{"formula": "GaAl2N3", "sg": "#156", "xc": "DFT-PBEsol", "length of lattice vector a [angstrom]": 3.124, "unit cell dimension c [angstrom]": 7.650, "D_calc [g cm⁻³]": 4.256, "mean nearest-neighbour (NN) spacing [angstrom]": 1.901, "shortest Al nearest-neighbour distance [angstrom]": 1.887, "longest Al bond length in the first coordination shell [angstrom]": 1.906}
{"formula": "In2GaAlAs3P", "sg": "Cm", "case": "+1.2% biaxial strain in the (001) plane", "xc": "DFT-PBEsol", "length of lattice vector a [angstrom]": 13.80, "lattice parameter b [angstrom]": 4.167, "unit cell dimension c [angstrom]": 7.063, "D_calc [g cm⁻³]": 4.840, "mean nearest-neighbour (NN) spacing [angstrom]": 2.463, "shortest P nearest-neighbour distance [angstrom]": 2.368}
{"formula": "W2Mo5N7", "sg": "#187", "case": "(0001) in-plane biaxial strain of +1%", "xc": "DFT-r2SCAN", "length of lattice vector a [angstrom]": 2.894, "unit cell dimension c [angstrom]": 19.90, "D_calc [g cm⁻³]": 10.87, "mean nearest-neighbour (NN) spacing [angstrom]": 2.179, "shortest N nearest-neighbour distance [angstrom]": 2.161, "longest N bond length in the first coordination shell [angstrom]": 2.235}
{"formula": "NbP", "sg": "I41md", "case": "+2% biaxial strain in the (001) plane", "xc": "DFT-PBE", "length of lattice vector a [angstrom]": 3.409, "unit cell dimension c [angstrom]": 11.22, "D_calc [g cm⁻³]": 6.310, "mean nearest-neighbour (NN) spacing [angstrom]": 2.550, "shortest P nearest-neighbour distance [angstrom]": 2.550, "longest P bond length in the first coordination shell [angstrom]": 2.576, "measured": "unstrained NbP (tetragonal, I41md): density = 6.5 g/cm³ (298 K); unstrained NbP (β, NbAs type, I41md): a = 3.334, c = 11.378 Å"}
{"formula": "Ge5SiN8", "sg": "#166", "case": "(0001) in-plane biaxial strain of +1%", "xc": "DFT-PBEsol", "length of lattice vector a [angstrom]": 5.822, "unit cell dimension c [angstrom]": 14.06, "D_calc [g cm⁻³]": 6.076, "mean nearest-neighbour (NN) spacing [angstrom]": 1.918, "shortest Ge nearest-neighbour distance [angstrom]": 1.872, "longest Ge bond length in the first coordination shell [angstrom]": 1.999}
{"formula": "HfSi3C2Ge2", "sg": "#156", "case": "at a pressure of 15 GPa", "xc": "DFT-PBEsol", "length of lattice vector a [angstrom]": 2.986, "unit cell dimension c [angstrom]": 13.76, "D_calc [g cm⁻³]": 6.750, "mean nearest-neighbour (NN) spacing [angstrom]": 2.070, "average distance from the Hf site to its 10 nearest neighbors [angstrom]": 2.871}
{"formula": "Si5C3Ge2", "sg": "#160", "case": "(0001) in-plane biaxial strain of +2%", "xc": "DFT-PBE", "length of lattice vector a [angstrom]": 3.353, "unit cell dimension c [angstrom]": 43.93, "D_calc [g cm⁻³]": 3.748, "mean nearest-neighbour (NN) spacing [angstrom]": 2.006, "shortest C nearest-neighbour distance [angstrom]": 1.897, "longest C bond length in the first coordination shell [angstrom]": 2.015}
{"formula": "Be2EuSm4Zn3", "sg": "#123", "xc": "PBE+U", "length of lattice vector a [angstrom]": 3.598, "unit cell dimension c [angstrom]": 18.23}
{"formula": "rock-salt NaI", "case": "ε_[111] = -3%, uniaxial", "xc": "DFT-PBEsol", "length of lattice vector a [angstrom]": 6.378, "D_calc [g cm⁻³]": 3.841, "mean nearest-neighbour (NN) spacing [angstrom]": 3.189, "shortest I nearest-neighbour distance [angstrom]": 3.189, "longest I bond length in the first coordination shell [angstrom]": 3.189, "mean transverse normal strain [%]": 1.023, "measured": "unstrained NaI (Fm-3m): density = 3.66 g/cm³; unstrained NaI (rocksalt, Fm-3m): a = 6.473 Å (298 K)"}
{"formula": "AlB7N6P2", "sg": "#6", "xc": "PBE+D3(BJ)", "length of lattice vector a [angstrom]": 4.332, "lattice parameter b [angstrom]": 2.565, "unit cell dimension c [angstrom]": 16.95, "D_calc [g cm⁻³]": 2.199, "mean nearest-neighbour (NN) spacing [angstrom]": 1.593, "lattice angle β of the conventional cell [deg]": 94.42}
{"formula": "Pt2NiCd", "sg": "#12", "xc": "DFT (LDA)", "length of lattice vector a [angstrom]": 9.057, "lattice parameter b [angstrom]": 2.770, "unit cell dimension c [angstrom]": 4.715, "D_calc [g cm⁻³]": 16.12, "mean nearest-neighbour (NN) spacing [angstrom]": 2.656, "lattice angle β of the conventional cell [deg]": 102.2}
{"formula": "CoVSe4", "sg": "Cmmm", "case": "at 2.5 GPa", "xc": "DFT (LDA)", "length of lattice vector a [angstrom]": 7.782, "lattice parameter b [angstrom]": 7.946, "unit cell dimension c [angstrom]": 3.438, "D_calc [g cm⁻³]": 6.651, "mean nearest-neighbour (NN) spacing [angstrom]": 2.314, "shortest Se nearest-neighbour distance [angstrom]": 2.293}
{"formula": "Si4C3Ge", "sg": "#186", "xc": "DFT-PBEsol", "length of lattice vector a [angstrom]": 6.561, "unit cell dimension c [angstrom]": 5.390, "D_calc [g cm⁻³]": 3.653, "mean nearest-neighbour (NN) spacing [angstrom]": 1.970, "shortest Si nearest-neighbour distance [angstrom]": 1.919, "longest Si bond length in the first coordination shell [angstrom]": 2.007}
{"formula": "β-K2SO4-type Ba2SiO4", "xc": "DFT-PBEsol", "length of lattice vector a [angstrom]": 7.458, "lattice parameter b [angstrom]": 5.751, "unit cell dimension c [angstrom]": 10.20, "D_calc [g cm⁻³]": 5.570, "mean nearest-neighbour (NN) spacing [angstrom]": 1.924, "shortest O nearest-neighbour distance [angstrom]": 1.637, "measured": "a = 7.513, b = 5.772, c = 10.225 Å (diffraction, on the paper's own axes), density = 5.48 g/cm³ (Eu2+-activated phosphor)"}
{"formula": "InAlN2", "sg": "#156", "case": "at a pressure of 15 GPa", "xc": "DFT-PBEsol", "length of lattice vector a [angstrom]": 3.213, "unit cell dimension c [angstrom]": 5.336, "D_calc [g cm⁻³]": 5.913, "mean nearest-neighbour (NN) spacing [angstrom]": 1.905, "shortest In nearest-neighbour distance [angstrom]": 2.050, "longest In bond length in the first coordination shell [angstrom]": 2.116}
{"formula": "V2MoO8", "case": "ultrathin sheet, uniaxial strain of -0.5% parallel to the shortest primitive vector", "xc": "DFT-r2SCAN", "length of lattice vector a [angstrom]": 3.591, "lattice parameter b [angstrom]": 18.59, "mean nearest-neighbour (NN) spacing [angstrom]": 1.708, "distance between the outermost atomic planes [angstrom]": 4.255, "shortest O nearest-neighbour distance [angstrom]": 1.561, "longest O bond length in the first coordination shell [angstrom]": 1.982}
{"formula": "GaAlN2", "sg": "#156", "xc": "DFT (LDA)", "length of lattice vector a [angstrom]": 3.124, "unit cell dimension c [angstrom]": 5.061, "D_calc [g cm⁻³]": 4.842, "mean nearest-neighbour (NN) spacing [angstrom]": 1.896, "shortest Al nearest-neighbour distance [angstrom]": 1.887, "longest Al bond length in the first coordination shell [angstrom]": 1.893}
{"formula": "YVSe4", "sg": "#36", "case": "at a pressure of 1.5 GPa", "xc": "DFT-PBE", "length of lattice vector a [angstrom]": 4.702, "lattice parameter b [angstrom]": 18.33, "unit cell dimension c [angstrom]": 6.491, "D_calc [g cm⁻³]": 5.412, "mean nearest-neighbour (NN) spacing [angstrom]": 2.523, "average distance from the V site to its 6 nearest neighbors [angstrom]": 2.468}
{"formula": "HfSnSe4", "sg": "Pmn21", "case": "at 20 GPa", "xc": "DFT-PBE", "length of lattice vector a [angstrom]": 3.561, "lattice parameter b [angstrom]": 12.53, "unit cell dimension c [angstrom]": 5.618, "D_calc [g cm⁻³]": 8.121, "mean nearest-neighbour (NN) spacing [angstrom]": 2.529, "average distance from the Se site to its 3 nearest neighbors [angstrom]": 2.575}
{"formula": "CrFePtNi", "sg": "Pmm2", "case": "+0.75% biaxial strain in the (100) plane", "xc": "DFT-r2SCAN", "length of lattice vector a [angstrom]": 2.694, "lattice parameter b [angstrom]": 3.644, "unit cell dimension c [angstrom]": 5.303, "D_calc [g cm⁻³]": 11.54, "mean nearest-neighbour (NN) spacing [angstrom]": 2.529, "shortest Fe nearest-neighbour distance [angstrom]": 2.460}
{"formula": "Ta5Ti2Ru7", "sg": "#123", "case": "(001) in-plane biaxial strain of -0.75%", "xc": "DFT-PBEsol", "length of lattice vector a [angstrom]": 3.021, "unit cell dimension c [angstrom]": 23.02, "D_calc [g cm⁻³]": 13.49, "mean nearest-neighbour (NN) spacing [angstrom]": 2.670, "shortest Ta nearest-neighbour distance [angstrom]": 2.663, "longest Ta bond length in the first coordination shell [angstrom]": 3.409}
{"formula": "Ru2P", "sg": "#62", "case": "(001) in-plane biaxial strain of -1%", "xc": "DFT-PBEsol", "length of lattice vector a [angstrom]": 5.767, "lattice parameter b [angstrom]": 3.798, "unit cell dimension c [angstrom]": 7.011, "D_calc [g cm⁻³]": 10.08, "mean nearest-neighbour (NN) spacing [angstrom]": 2.279, "shortest Ru nearest-neighbour distance [angstrom]": 2.263, "measured": "Ru2P (Pnma): a = 5.902, b = 3.859, c = 6.896 Å (diffraction, on the paper's own axes); unstrained Ru2P (Pnma): density = 9.855 g/cm³ (x-ray)"}
{"formula": "rutile-type SiO2", "xc": "DFT (LDA)", "length of lattice vector a [angstrom]": 4.158, "unit cell dimension c [angstrom]": 2.663, "D_calc [g cm⁻³]": 4.334, "mean nearest-neighbour (NN) spacing [angstrom]": 1.755, "measured": "a = 4.18, c = 2.668 Å (stishovite), density = 4.291 g/cm³ (stishovite)"}
{"formula": "GeTiO3", "sg": "Amm2", "xc": "DFT-PBE", "length of lattice vector a [angstrom]": 3.775, "lattice parameter b [angstrom]": 5.590, "unit cell dimension c [angstrom]": 5.994, "D_calc [g cm⁻³]": 4.424, "mean nearest-neighbour (NN) spacing [angstrom]": 1.860}
{"formula": "cubic perovskite BaRuO3", "xc": "DFT-PBE", "length of lattice vector a [angstrom]": 4.058, "D_calc [g cm⁻³]": 7.118, "mean nearest-neighbour (NN) spacing [angstrom]": 2.197, "measured": "a = 4.006 Å (powder X-ray diffraction)"}
{"formula": "PdNi3Sn2Si2", "sg": "Pm", "case": "-1% biaxial strain in the (001) plane", "xc": "DFT-PBEsol", "length of lattice vector a [angstrom]": 5.219, "lattice parameter b [angstrom]": 3.591, "unit cell dimension c [angstrom]": 6.382, "D_calc [g cm⁻³]": 7.999, "mean nearest-neighbour (NN) spacing [angstrom]": 2.356, "shortest Si nearest-neighbour distance [angstrom]": 2.250}
{"formula": "Cs2RbCrO3", "sg": "#14", "xc": "PBE+U", "length of lattice vector a [angstrom]": 7.714, "lattice parameter b [angstrom]": 7.256, "unit cell dimension c [angstrom]": 11.79, "lattice angle β of the conventional cell [deg]": 95.10}
{"formula": "orthorhombic PtSi", "xc": "DFT-PBE", "length of lattice vector a [angstrom]": 5.657, "lattice parameter b [angstrom]": 3.635, "unit cell dimension c [angstrom]": 5.978, "D_calc [g cm⁻³]": 12.06, "mean nearest-neighbour (NN) spacing [angstrom]": 2.437, "shortest Si nearest-neighbour distance [angstrom]": 2.437, "measured": "a = 5.577 Å (diffraction, on the paper's own axes), density = 12.4 g/cm³ (orthorhombic, 298 K)"}
{"formula": "BiSbS2I2", "sg": "Pmn21", "xc": "PBE+D3(BJ)", "length of lattice vector a [angstrom]": 4.101, "lattice parameter b [angstrom]": 8.440, "unit cell dimension c [angstrom]": 10.19, "D_calc [g cm⁻³]": 6.110, "mean nearest-neighbour (NN) spacing [angstrom]": 2.773, "shortest Bi nearest-neighbour distance [angstrom]": 2.648}
{"formula": "Nb2O5", "sg": "#65", "case": "ε_[100] = +1.2%, uniaxial", "xc": "DFT-PBE", "length of lattice vector a [angstrom]": 3.897, "lattice parameter b [angstrom]": 13.09, "unit cell dimension c [angstrom]": 3.879, "D_calc [g cm⁻³]": 4.460, "mean nearest-neighbour (NN) spacing [angstrom]": 1.947, "shortest Nb nearest-neighbour distance [angstrom]": 1.911, "measured": "unstrained Nb2O5 (phase not stated): density = 4.47 g/cm³ (theoretical (fully dense))"}
{"formula": "Cr2FeCoO6", "sg": "R3", "xc": "DFT-PBEsol", "length of lattice vector a [angstrom]": 4.898, "unit cell dimension c [angstrom]": 13.46, "D_calc [g cm⁻³]": 5.607, "mean nearest-neighbour (NN) spacing [angstrom]": 1.917, "shortest Co nearest-neighbour distance [angstrom]": 1.945, "longest Co bond length in the first coordination shell [angstrom]": 1.991}
{"formula": "CrCoBr4", "sg": "Cmmm", "case": "at 2 GPa", "xc": "DFT-PBEsol", "length of lattice vector a [angstrom]": 8.192, "lattice parameter b [angstrom]": 8.405, "unit cell dimension c [angstrom]": 3.753, "D_calc [g cm⁻³]": 5.533, "mean nearest-neighbour (NN) spacing [angstrom]": 2.491}